Compound	Space group	Method	V/N [A^3/atom]	experimental value
monoclinic Ba<sub>2</sub>LaUS<sub>6</sub>	No. 14	r2SCAN+rVV10	29	-
monoclinic TmYb<sub>2</sub>(BO<sub>3</sub>)<sub>2</sub>	No. 12	r2SCAN	11	-
orthorhombic La<sub>2</sub>Au<sub>9</sub>Zn<sub>3</sub>	No. 21	r2SCAN	19	-
Mn4Ni5Si3	Amm2	r2SCAN	12	-
TaNbIr2Sn2	Pm	r2SCAN	20	-
tetragonal MgRh<sub>4</sub>Sn<sub>6</sub>	No. 121	r2SCAN	21	-
TiIr	Cmcm	r2SCAN	15	TiIr (P4/mmm): volume = 15.21 Å³/atom (diffraction)
tetragonal Sr<sub>4</sub>CaS<sub>5</sub>	No. 139	r2SCAN+rVV10	26	-
orthorhombic SrCaPt<sub>2</sub>Ga<sub>4</sub>	No. 38	r2SCAN	21	-
monoclinic MgZn<sub>4</sub>Co<sub>6</sub>O<sub>16</sub>	No. 8	r2SCAN+U	10	-
monoclinic Au<sub>13</sub>Al<sub>5</sub>	No. 12	r2SCAN	17	-
monoclinic Rb<sub>3</sub>PrPm<sub>2</sub>S<sub>6</sub>	No. 12	r2SCAN+rVV10	29	-
orthorhombic YMgB	No. 63	r2SCAN	19	-
In3S4	Fd-3m	r2SCAN	24	volume = 22.02 Å³/atom (diffraction)
monoclinic Cr<sub>4</sub>OF<sub>11</sub>	No. 5	r2SCAN+U	11	-
tetragonal In<sub>4</sub>GaBr<sub>5</sub>	No. 87	r2SCAN+rVV10	34	-
tetragonal Ti<sub>4</sub>Rh<sub>5</sub>Al	No. 123	r2SCAN	14	-
rhombohedral LaTa<sub>2</sub>Ni<sub>9</sub>	No. 166	r2SCAN	13	-
trigonal TlCuOsBr<sub>6</sub>	No. 149	r2SCAN+rVV10	30	-
Mg3Pd2Ga3	Cmcm	r2SCAN	18	-
rhombohedral KAg<sub>2</sub>YCl<sub>6</sub>	No. 146	r2SCAN+rVV10	27	-
Mg3CuGa2	Ibam	r2SCAN	18	-
orthorhombic NaAuUS<sub>3</sub>	No. 63	r2SCAN	24	-
hexagonal Rh<sub>2</sub>ZrSb	No. 194	r2SCAN	18	-